ordered LiHg0.5Zn0.5 (space group #216) was studied in r²SCAN+rVV10, where its ΔEf equals -0.29 eV atom⁻¹.

Within r²SCAN+rVV10, the potassium nickel telluride K2NiTe (space group #38) (spin-unpolarized) is found to have a ΔEf of -0.47 eV atom⁻¹.

defect chalcopyrite HgAl2S4 was studied in HSE06+D3, where its ΔEf equals -0.97 eV atom⁻¹.

Li3TaO4 (space group C2/m) was studied in r²SCAN+rVV10, where its ΔEf equals -2.71 eV atom⁻¹.

BaP4S (space group #11) was studied in r²SCAN, where its ΔEf equals -0.64 eV atom⁻¹.

the Y-Co-Sn compound YCoSn (space group #62) was studied in r²SCAN, where its ΔEf equals -0.50 eV atom⁻¹.

Within r²SCAN, Tl4V2O7 (thallium pyrovanadate) (space group #166) is found to have a ΔEf of -1.81 eV atom⁻¹.

Cu3SbSe4 (space group #121) was studied in r²SCAN, where its ΔEf equals -0.23 eV atom⁻¹. As measured, it has a formation enthalpy of -178 kJ/mol (at 298 K, by electromotive force measurements).